| Compound | Space group | Case | measured | Functional | Remark | Result |
|---|---|---|---|---|---|---|
| ScNbGa2 | P4/mmm | - | - | GGA-PBEsol | - | lattice constant a 2.888 Å; lattice constant c 8.082 Å; density 6.830 g/cm³; mean distance to the nearest neighbour 2.850 Å; shortest distance between two atoms 2.837 Å |
| CoCu2 | Fm-3m | (111) surface, 12.8 Å film | - | GGA-PBEsol | doubtful: the cells may differ in a second way, such as a distortion that only some of them made, so their differences needn't come from the stated change | magnetic moment 0.54 μB/atom |
| ZnGaPS(11-20) | R3m | 7.6 Å film | - | GGA-PBEsol | - | electron affinity 3.78 eV |
| Zn3SSe2 | P3m1 | - | - | DFT-LDA | doubtful: it includes the strain energy of another functional's geometry | formation energy -0.62 eV/atom |
| SnGe2 | P3m1 | Sb_Sn (site 2 of 2), 1 in 8 | - | GGA-PBE | - | density of states within about 0.4 eV of the Fermi level 0.146 states/eV per atom |
| Zn4S2SeTe | Cm | (010) surface, 4.0 Å film | - | GGA-PBE | - | calculated band gap 2.59 eV |
| Ge6SiC(11-20) | P3m1 | 7.6 Å film | - | GGA-PBEsol | - | density of states within about 0.2 eV of the Fermi level 0.170 states/eV per atom |
| cubic NbC(001) | - | 17.9 Å film | bulk NbC (Fm-3m): band gap 0 eV (a metal, no gap) | r²SCAN | - | calculated band gap 0.00 eV |
| TiPtSe2Te2 | Pm | - | - | r2SCAN+D3(BJ) | - | formation energy -0.69 eV/atom |
| MoReSn2S8 | P3m1 | - | - | DFT-LDA | - | density of states within about 0.4 eV of the Fermi level 0.251 states/eV per atom |
| MoGeO4(010) | Cmmm | 13.4 Å film | - | r²SCAN | not the ground state | density of states within about 0.2 eV of the Fermi level 0.235 states/eV per atom; spin polarisation near the Fermi level 78.09 %; largest spin moment on one atom 1.361 μB |
| ThIrGa | P31m | V_Th (q = 0), 27-atom cell, from the pure elements | - | PET-MAD-S 1.6 (machine-learned potential) | - | formation energy 4.39 eV |
| MoSi2-type AlAu2 | I4/mmm | (001) surface, 8.8 Å film | - | GGA-PBEsol | - | mean distance to the nearest neighbour 2.723 Å; shortest distance between two atoms 2.684 Å |
| YScN2 | - | (110) film, about 10 Å thick ({100} on the underlying cubic axes) | - | GGA-PBEsol | - | ionization potential 3.22 eV |
| Si2CGe | P3m1 | Al_Si (4-fold site), 1 in 18 | - | PET-MAD-S 1.6 (machine-learned potential) | - | substitution energy -0.05 eV |
| WIrO4(010) | Cmmm | 10.0 Å film | - | GGA-PBE | - | density of states within about 0.2 eV of the Fermi level 0.411 states/eV per atom |
| BaZrO2 | R3m | (11-20) surface, 3.7 Å film | - | RPBE | - | density of states within about 0.2 eV of the Fermi level 0.668 states/eV per atom |
| Cd4Mg4Se3Te5 | Pm | - | - | GLLB-SC | - | hole mass (harmonic mean over directions) 0.442 m_e |
| Ge7Si3 | Imm2 | V_Ge (q = 0) (site 4 of 4), 30-atom cell, Si-rich | - | PET-OMat-S (machine-learned potential) | - | formation energy 2.68 eV |
| ZrSnTe4 | P2/m | free-standing 2D crystal, 2 layers | - | PBE+D3(BJ) | - | mean distance to the nearest neighbour 2.896 Å; height between the outermost atoms 10.18 Å; mean spacing of the layers 6.582 Å |
| ZrNi4Zn | F-43m | Zr_Zn (q = 0), 24-atom cell | - | GGA-PBEsol | - | density of states within about 0.4 eV of the Fermi level 0.711 states/eV per atom |
| ScVB2(010) | P2_1/m | 7.6 Å film | - | GGA-PBEsol | - | surface energy 2.91 J/m2 |
| W2MoS3Se3 | Cm | - | - | GLLB-SC | - | hole mass (harmonic mean over directions) 0.776 m_e |
| WMoTe4 | Pmmn | free-standing 2D crystal, 2 layers | - | DFT-LDA | - | ionization potential 5.01 eV |